{"formula": "LiSe2Y", "sg": "No. 166", "xc": "LDA", "calculated band gap [eV]": 1.3}
{"formula": "CaCl3In", "sg": "No. 63", "xc": "GW (G0W0@HSE06)", "calculated band gap [eV]": 5.5}
{"formula": "AsCdGaS", "sg": "No. 160", "case": "under biaxial strain of -1% in the (0001) plane", "xc": "HSE12", "calculated band gap [eV]": 1.7}
{"formula": "Bi2Ca3O2Sr2", "sg": "No. 115", "xc": "r2SCAN0", "calculated band gap [eV]": 2.2}
{"formula": "Cl6InSeTl", "sg": "No. 82", "case": "-2.4% [001] uniaxial strain", "xc": "evGW@r2SCAN", "calculated band gap [eV]": 4.1}
{"formula": "Ca2MgSe3", "sg": "No. 164", "case": "same cell size and shape as Ca2MgS3", "xc": "r²SCAN", "calculated band gap [eV]": 2.3}
{"formula": "Mo3Cr5", "sg": "P4/mmm", "xc": "WC", "calculated band gap [eV]": 0.0}
{"formula": "Ru3Zr5", "sg": "No. 123", "case": "-2.25% [110] uniaxial strain", "xc": "PBEsol", "calculated band gap [eV]": 0.0}
{"formula": "LiMgNaSe2", "sg": "No. 156", "xc": "HSE06", "calculated band gap [eV]": 3.1}
{"formula": "Ca2Cu4Te3Se", "sg": "Cm", "xc": "r²SCAN", "calculated band gap [eV]": 1.0}
{"formula": "monoclinic Ga2O3", "case": "under biaxial strain of -4.5% in the (001) plane", "xc": "HSE06", "calculated band gap [eV]": 4.4, "experiment": "unstrained Ga2O3 (beta (monoclinic), C2/m): band gap 4.7 eV (XPS O 1s energy loss)"}
{"formula": "ilmenite LiNbO3", "case": "under biaxial strain of +2% in the (11-20) plane", "xc": "MGGAC", "calculated band gap [eV]": 4.6, "experiment": "unstrained LiNbO3 (R3c): optical gap 3.79 eV"}
{"formula": "La2O5SrZn", "sg": "No. 140", "xc": "HSE06", "calculated band gap [eV]": 4.8}
{"formula": "cubic Br3CsGe", "xc": "PBEsol", "calculated band gap [eV]": 0.3}
{"formula": "Cs2NaGaCl6", "sg": "Fm-3m", "xc": "GW (G0W0@r2SCAN)", "calculated band gap [eV]": 5.8}
{"formula": "Au2In", "sg": "No. 63", "case": "same cell size and shape as Li2In", "xc": "LDA", "calculated band gap [eV]": 0.0}
{"formula": "I2Sr", "sg": "No. 189", "xc": "HSE06", "calculated band gap [eV]": 4.1}
{"formula": "CdHg2S3", "sg": "No. 119", "xc": "HSE03", "calculated band gap [eV]": 0.8}
{"formula": "NaAgTe", "sg": "P4/nmm", "xc": "TPSSh", "calculated band gap [eV]": 1.1}
{"formula": "ordered YTe0.5S0.5", "sg": "No. 166", "xc": "r²SCAN", "calculated band gap [eV]": 0.0}
{"formula": "Bi3Sc6Se2Te", "sg": "No. 12", "xc": "r2SCAN+D3(BJ)-ATM+SOC", "calculated band gap [eV]": 0.0}
{"formula": "Al2CuLiS4", "sg": "No. 82", "case": "same cell size and shape as LiCuAl2Se4", "xc": "HSE06", "calculated band gap [eV]": 3.1}
{"formula": "BaAuIn3", "sg": "I4mm", "xc": "HSE06", "calculated band gap [eV]": 0.0}
{"formula": "NbSeS4", "sg": "C2/c", "xc": "rVV10", "calculated band gap [eV]": 0.0}